DFT results

[PET-OMAD-S (machine-learned potential)] InB2N2P (Imm2): lowest optical phonon frequency at Γ (imaginary shown as negative) = 40.76 1/cm
[PBEsol] Pb2TiSnO6 (I4mm), biaxial ε∥ = +1.6%, (001) plane: electron effective mass m* = 0.31 m_e
[r²SCAN] LiCuFBr (R3m) (remark: doubtful: it includes the strain energy of another functional's geometry): formation energy from the elements = -1.53 eV/atom
[PBE+D3(BJ)] NbWS2Se2 (P3m1): mass density = 7.171 g/cc, mean distance to the closest neighbouring atom = 2.478 Å, a = 3.287 Å, lattice parameter c = 12.35 Å, Nb-site bond length averaged over the 6 nearest neighbours = 2.514 Å
[revPBE] cobalt monosilicide (P6_3/mmc): formation energy from the elements = 0.13 eV/atom [observed: CoSi (cubic, P213): formation enthalpy -100.5 kJ/mol, or -0.5208 eV/atom]
[PBEsol] Hf4Al3C6 (P63/mmc): average volume per atom = 11.8 Å³ per atom
[AM05] AuCuV2Se4 (P-6m2), same cell size and shape as AuCuV2S4: average DOS within approximately ±0.2 eV of the Fermi level = 0.378 states/eV per atom
[PBE] Pr6Ni6P17 (I-43m): a = 10.13 Å
[r²SCAN] Au2CuSn3 (Cm), -3% biaxial strain in the (010) plane, other dimensions held: mean distance to the closest neighbouring atom = 2.633 Å, shortest bond length from Au to its first coordination sphere = 2.561 Å, distance from Au to its farthest first-shell neighbor = 2.913 Å
[SevenNet-0 (machine-learned potential)] Co2ZrSi2 (I4/mmm), ε = -2.25% along [110], all other strain components zero (remark: without LO-TO splitting): highest optical phonon frequency at Γ = 468 1/cm
[PBE] CaRh2O4 (Fd-3m), uniaxial strain ε = +1.5% along [111]: a = 8.992 Å, mass density = 5.663 g/cc, mean distance to the closest neighbouring atom = 2.111 Å, shortest bond length from Rh to its first coordination sphere = 2.087 Å, distance from Rh to its farthest first-shell neighbor = 2.095 Å, strain averaged over the two transverse directions = -0.501 %
[PET-OMat-S (machine-learned potential)] dhcp aluminum (P6_3/mmc): lowest optical phonon frequency at Γ (imaginary shown as negative) = 86.09 1/cm
[MACE-MPA-0 (machine-learned potential)] K4BiPO5 (Amm2): average volume per atom = 23.3 Å³ per atom
[LAK] magnesium titanate (C2/c), same cell size and shape as MgGeO3: calculated smallest direct gap = 4.081 eV [observed: unstrained MgTiO3 (geikielite, R-3): band gap 3.7 eV]
[rev-vdW-DF2] CrSSe (P3m1), biaxial ε∥ = -0.5%, (0001) plane: total magnetic moment per atom = 0.71 Bohr magnetons per atom
[PBEsol] VHfSiN (R3m): calculated band gap = 0.00 eV
[PBEsol] In2PAs (P-4m2): average volume per atom = 26.8 Å³ per atom
[vdW-DF-cx] CdZnSSe (P3m1) (remark: without LO-TO splitting): highest optical phonon frequency at Γ = 286 1/cm
[PBE+D3(BJ)] AlB5P6 (P-62m), at 2 GPa: calculated smallest direct gap = 0.379 eV
[MACE-MPA-0 (machine-learned potential)] NaCl-type scandium phosphide: average volume per atom = 18.7 Å³ per atom [observed: volume 18.74 Å³/atom (diffraction)]
[PBE] indium tantalate (P2/c), same cell size and shape as GdTaO4 (remark: without LO-TO splitting): highest optical phonon frequency at Γ = 749 1/cm [observed: unstrained InTaO4 (P2/c): highest zone-centre phonon 829 cm⁻¹ (powder, Raman scattering)]
[non-SCC DFTB (tight binding)] orthorhombic tridymite (silica) (C222_1), uniaxial strain ε = -2.4% along [100]: average volume per atom = 13.4 Å³ per atom [observed: unstrained SiO2 (C2221): volume 15.08 Å³/atom (diffraction)]
[r²SCAN] HfTiCu2Ge2 (Cmmm) (remark: doubtful: it includes the strain energy of another functional's geometry): configurational energy (I4mm ordering taken as zero) = 0.903 meV atom⁻¹
[LDA] Pb2ZrHfO6 (R3m): average volume per atom = 14.0 Å³ per atom